Calculated properties

When a zinc germanium dinitride(010) slab in P2<sub>1</sub>/c, monoclinic (9.6 Å thick film) is calculated with DFT-PBEsol, the theoretical energy band gap is 1.5 eV. Experimentally, bulk ZnGeN2 (Pna21) has a band gap of 3.2 eV.
When a chalcopyrite BeSnAs<sub>2</sub>(110) slab (15.8 Å thick film) is calculated with DFT (r2SCAN), the average nearest-neighbor distance ⟨d<sub>NN</sub>⟩ is 2.343 Å, the film thickness measured between the outermost atomic centers is 14.46 Å and the closest atom–atom distance is 2.213 Å.
We ran MACE-MPA-0 (machine-learned potential) on Mg3Cd3SeS5 in P31m and found that its G<sub>H</sub> is 14.53 GPa, its Young's modulus E in the Hill approximation is 39.62 GPa, its highest Gamma-point phonon wavenumber of the calculated cell is 295.2 1/cm, its E<sub>mix</sub> (ref. MgCdS<sub>2</sub> and MgCdSe<sub>2</sub>, both P3m1) is 2.446 meV/atom, its ν<sub>VRH</sub> is 0.364 and its speed of sound (longitudinal, polycrystalline) is 4.375 km/s.
When an InGaAlP<sub>3</sub>(010) slab in Cm, monoclinic (6.0 Å thick film) is calculated with PET-OMat-S+D3(BJ) (machine-learned potential), the surface energy σ is 1.0 J m-2.
When a diamond cubic elemental tin(001) slab (16.4 Å thick hydrogen-passivated film) is calculated with PBE+D3(BJ), the valence band maximum below the vacuum level is 4.4 eV.
When Hf<sub>2</sub>ZrSiO<sub>8</sub> in I-4, tetragonal is calculated with rev-vdW-DF2 (remark: doubtful: it includes the strain energy of another functional's geometry), the E<sub>mix</sub> (ref. HfSiO<sub>4</sub> and HfZrO<sub>4</sub>, both I41/a) is -0.257 meV/atom.
We ran DFT (r2SCAN) on Li2CuW2O8 in P-1 and found that its maximum atom-resolved spin moment is 0.690 Bohr magnetons. Experiment gives it an ordered moment of 0.65 μB (for Cu, 1.5 K, neutron powder diffraction).
When PbSiGe<sub>2</sub> in Pmm2, orthorhombic is calculated with DFT-PBEsol, the theoretical energy band gap is 0.0 eV.